Compound	Symmetry	measured	Functional	Theoretical band gap Eg [eV]
trigonal ordered In0.5Ga0.5N	P3m1, #156	In0.5Ga0.5N (alloy, wurtzite, P63mc): band gap = 1.75 eV (film, 295 K, optical absorption)	B3PW91	1.49